Within LDA, PbSiCSn in #156 is found to have a mean density of states in a window of roughly ±0.4 eV centred on E_F of 0.334 states/eV per atom.
I-AuBr in I41/amd was studied in B3LYP, where its computed band gap E_g equals 3.04 eV.
Within LDA, Fe3NiB2 in Cmcm is found to have a total magnetic moment per atom of 1.04 μB per atom.
Within PET-OMAD-S (machine-learned potential), rutile GeO₂ ([001] axis strained uniaxially by -0.75%) is found to have a total energy per atom referenced to zero strain of 0.694 meV per atom and a σ (uniaxial, tension positive) of -3.156 GPa.
ordered Cd₀.₅Zn₀.₅Te in #156 (-1.6% (0001) biaxial strain) was studied in bond-order (force field), where its volume equals 30.1 Å³/atom.
Within PBE, Y₂O₃ in #164 (fixed Gd₂O₃ cell) is found to have a C11 of 197.8 GPa, a C12 of 103.2 GPa, a C13 of 69.66 GPa, a C33 of 146.2 GPa and a C44 of 62.46 GPa.
ZrSiC2 in P3m1 (+1% uniaxial strain along [1-100]) was studied in PBE (remark: doubtful), where its static k value equals 22.6.
Al6NP2As3 in P3m1 was studied in MACE-MPA-0 (machine-learned potential), where its lowest zone-center optical phonon frequency (negative if imaginary) equals 50.13 cm-1.
ordered W₀.₅Mo₀.₅Ru₃ in #187 (fixed WMoCo₆ cell) was studied in PBEsol, where its mean density of states in a window of roughly ±0.2 eV centred on E_F equals 0.737 states/eV per atom.
Within PBE, Ti₂CrN₃ in #164 is found to have a mean density of states in a window of roughly ±0.2 eV centred on E_F of 0.486 states/eV per atom, a spin polarization ratio near the Fermi energy of 12.68 % and a maximum local spin moment of 2.279 μB.
Measurements on GeTe (Fm-3m) find a volume of 27.27 Å³/atom (diffraction). Within PBE, alpha-GeTe in #160 is found to have a volume of 28.4 Å³/atom.
Within PBEsol, GeSi3O8 in P3 (-2.4% biaxial strain in the (0001) plane) is found to have a total energy per atom referenced to zero strain of 4.436 meV per atom and a mean biaxial stress (tension positive) of -1.575 GPa.